CsH2PO4 (P21/m), -0.75% biaxial strain in the (001) plane by revPBE+D3(BJ) → mean electron mass 0.48 electron masses
ZnSiO3 (Cm), -1% biaxial strain in the (001) plane by GGA-PBEsol → energy relative to the unstrained cell 2.063 meV/atom, mean in-plane stress, positive in tension -3.036 GPa
Li8SiGeO8 (No. 38), +1% [010] uniaxial strain, lateral dimensions fixed by rigid-ion Morse (force field) → energy relative to the unstrained cell 0.505 meV/atom, uniaxial stress, positive in tension 1.678 GPa
Zr2CS2 (I4/mmm) by r²SCAN+D3(BJ) → volume 20.7 Å³ per atom
AgCaAlAs2 (No. 47) by PET-OMat-S (machine-learned potential) → energy of formation -0.13 eV per atom
TaSiC2 (No. 186), (0001) biaxial strain, ε = +0.75% by PET-MAD-S 1.6 (machine-learned potential) → volume 12.4 Å³ per atom
LaAsO4 (lanthanum orthoarsenate) (No. 141), external pressure of 16 GPa by GW (G0W0@PBE) → calculated smallest direct gap 7.120 eV
CdZn5S4Se2 (No. 156), uniaxial strain ε = -0.8% along [1-100] by Stillinger-Weber (force field) → volume 21.5 Å³ per atom
PtBiSb (R3), -1% biaxial strain in the (0001) plane by r²SCAN → lattice constant a 9.288 Å, lattice constant c 11.63 Å, density 12.05 g/cm³, mean distance to the nearest neighbour 2.710 Å, shortest distance from Sb to its first shell of neighbours 2.657 Å, longest distance from Sb to its first shell of neighbours 2.922 Å
Ge2VBiS5 (No. 156) by rVV10 → net moment 0.22 μB per atom
Si2Bi2O (I4/mmm), at 1 GPa by PBE+D3(BJ) → volume 29.0 Å³ per atom
cubic aluminium antimonide by HSE → calculated smallest direct gap 2.247 eV [measured: smallest direct gap 2.3 eV]
FeRu (Pm-3m) by PET-OMat-S (machine-learned potential) (remark: not the ground state) → bulk modulus 183 GPa
CoPtSi4 (No. 123) by GGA-PBEsol → density of states within about 0.2 eV of the Fermi level 0.208 states/eV per atom
L12 PtCu3 by MACE-MPA-0 (machine-learned potential) → longitudinal speed of sound in a polycrystal 4.320 km/s, transverse speed of sound in a polycrystal 2.156 km/s, elastic Debye temperature 306.4 K
Cd5SeTe4 (No. 160) by GGA-PBE → lowest optical phonon at the zone centre (negative if imaginary) 19.70 cm⁻¹
ScN (scandium(III) nitride) (No. 225) by DFT-LDA → density of states within about 0.2 eV of the Fermi level 0.034 states/eV per atom, shear modulus (Hill average) 178.0 GPa, Young's modulus (Hill average) 424.5 GPa, elastic constant C11 469.5 GPa, elastic constant C12 110.1 GPa, elastic constant C44 176.9 GPa
GeSc4Te7 (No. 164) by rVV10 → elastic constant C13 17.14 GPa, elastic constant C33 49.37 GPa, elastic constant C44 13.88 GPa, Poisson's ratio (Hill average) 0.258
HgMgC2O6 (No. 148) by GGA-PBE → calculated band gap 1.99 eV
BiSbO4 (bismuth antimonate) (No. 65), external pressure of 8 GPa by GGA-PBEsol → lowest optical phonon at the zone centre (negative if imaginary) -56.71 cm⁻¹
Y2InN3 (No. 71) by LAK (remark: doubtful) → hole mass (harmonic mean over directions) 0.593 m_e
Ba3ZrTi2O9 (No. 38), (001) biaxial strain, ε = +2% by rigid-ion Morse (force field) (remark: doubtful) → volume 13.8 Å³ per atom
BaPbTi2O6 (No. 123), +2% equibiaxial strain in (110), other strain components zero by GGA-PBEsol → calculated band gap 1.71 eV
CdHgSSe (Pmm2), +3.6% biaxial strain in the (001) plane by MS2 → volume 27.7 Å³ per atom